DFT results

compound, symmetry, case, measured, theory, remark, mean atomic volume [Å3/atom]
Ag2CuSbSe4, I-4, -, -, DFT (PBEsol), -, 25.0
Sn3Pt2S8Se2, P3m1, -1.5% uniaxial strain along [11-20], -, PET-OMat-S+D3(BJ) (machine-learned potential), -, 20.7
W3TiN4, Pm, -, -, PET-MAD-S 1.6 (machine-learned potential), -, 11.6
CaAl2Te4, P4/nbm, -0.5% (001) biaxial strain, -, DFT (r2SCAN), -, 31.8
Mg6In2C, P4/mmm, -, -, DFT (r2SCAN), -, 19.8
IrPt5Ni3, P31m, -, -, DFT (PBEsol), -, 13.6
ZrSiO4, I41/amd, -, volume 10.94 Å³/atom (diffraction), DFT (LDA), -, 10.7
Ga3P2As, P3m1, +3% (0001) biaxial strain, -, DFT (PBEsol), -, 21.9
BaPdBiO6, P312, -, -, hybrid DFT (HSE06), -, 16.1
BeCdGe2P4, I-4, -, -, hybrid DFT (HSE06), -, 19.8
MgCd3STe3, Pm, -, -, PET-MAD-S 1.6+D3(BJ) (machine-learned potential), -, 31.5
MgCuP, P6_3mc, -, -, SevenNet-l3i5 (machine-learned potential), -, 15.3
Ag5InO4, P2/m, -, -, SevenNet-l3i5 (machine-learned potential), doubtful: it relaxed to a cell whose proportions differ from the given one's by over 8%, 14.7
In4SSe3Te2, R3m, -, -, r2SCAN+D3(BJ), -, 26.7
Ca2MgO3, Immm, at a pressure of 4.5 GPa, -, rigid-ion Morse (force field), -, 11.9
HgCu4, I4/m, -, -, hybrid DFT (HSE06), -, 13.8
BaSrF2, R-3m, -, -, hybrid DFT (HSE06), -, 28.7
Ti3Si4C7, R3m, -2% (10-10) biaxial strain, -, DFT (r2SCAN), -, 11.2
Cs4TlI4Cl, I4, uniaxial [100] strain of -0.8%, -, DFT (r2SCAN), -, 53.4
Rb2SrOsO6, Fm-3m, -, -, DFT (PBEsol), -, 15.9
YSc2Rh3, P4/mmm, -, -, SCAN, -, 17.5
VAlB, Cmcm, -, -, DFT (LDA), -, 10.5
B2 PdCu, -, -, volume 13.34 Å³/atom (diffraction), MACE-MPA-0 (machine-learned potential), -, 13.8
KIrS2, P3m1, -, -, PET-OMat-S (machine-learned potential), -, 22.3
ScAgAl, Amm2, -, -, PET-OMat-S (machine-learned potential), -, 19.0
PtTiGa, P6_3/mmc, -, -, MACE-MPA-0 (machine-learned potential), -, 15.7
CoCu8, I4/mmm, -, -, hybrid DFT (HSE06), -, 12.1
TiTaNbAl5, P4/mmm, -, -, PET-OMat-S (machine-learned potential), -, 16.4
PbSn3TeSe3, Amm2, -, -, DFT (r2SCAN), -, 29.7
MgZn3S3Te, P3m1, -, -, hybrid DFT (HSE06), -, 22.8
AuCNS, Pnnm, -, -, PET-OMAD-S+D3(BJ) (machine-learned potential), -, 17.5
TiTa2Nb3, P4/mmm, uniaxial [110] strain of +3%, -, HISS, doubtful: it relaxed to a cell whose proportions differ from the given one's by over 8%, 17.9